formula & symmetry & system & method & remark & result & lab value \\
\hline
Al₅Co₂IrMnPt & #6 & - & DFT-PBEsol & - & magnetic moment 0.1 μB/atom & - \\
HfTa3NbC5 & Imm2 & -1.5% biaxial strain in the (001) plane & DFT-PBE & - & longest Nb–X distance (X = first-shell neighbor) 2.244 angstrom; out-of-plane strain normal to (001) 0.883 % & - \\
SSeSn & - & two-dimensional crystal & HSE03 & doubtful & ionization potential 6.7 eV & - \\
AgCaGe & #189 & +0.5% biaxial strain in the (0001) plane & vdW-DF-C09 & - & mean density of states in a window of roughly ±0.2 eV centred on EF 0.534 states/eV per atom; E_strained − E_unstrained 0.552 meV atom⁻¹; average of the two in-plane principal stresses (tension taken as positive) 0.582 GPa & - \\
H₈PbSi & #38 & - & DFT-PBE & doubtful: it relaxed to a cell whose proportions differ from the given one's by over 8% & mean density of states in a window of roughly ±0.2 eV centred on EF 0.175 states/eV per atom & - \\
AlGa₂N₃ & #156 & +1% biaxial strain in the (0001) plane & DFT-PBEsol & - & out-of-plane strain normal to (0001) -0.412 % & - \\
ordered W₀.₅Mo₀.₅Sb & #187 & - & DFT-r2SCAN & - & calculated E_gap 0.0 eV & - \\
AlCrMo & #107 & - & LAK & - & mean density of states in a window of roughly ±0.2 eV centred on EF 0.761 states/eV per atom; Fermi-surface average of vF 3.340 10⁵ m/s & - \\
KCuMnN2 & P-4m2 & - & DFT-PBE & - & mean density of states in a window of roughly ±0.2 eV centred on EF 0.375 states/eV per atom; spin polarisation in the vicinity of the Fermi level 84.37 %; max. atomic spin moment ms 3.278 μ_B & - \\
fcc Au & - & +1.6% uniaxial strain along [001], other dimensions held & r²SCAN+D3(BJ) & - & mean density of states in a window of roughly ±0.2 eV centred on EF 0.271 states/eV per atom; Fermi-surface average of vF 14.27 10⁵ m/s; E_strained − E_unstrained 2.307 meV atom⁻¹; uniaxial normal stress (compression negative) 2.754 GPa & - \\
Cd₃PSb & #25 & - & DFT-r2SCAN & - & calculated E_gap 0.0 eV & - \\
B3 OZn & - & +1.6% uniaxial strain along [111] & DFT-PBE & without LO-TO splitting & top zone-centre optical mode 357 cm-1 & unstrained OZn (P63mc): highest zone-centre phonon = 551.7 cm⁻¹ (single crystal, 10 K, inelastic neutron scattering) \\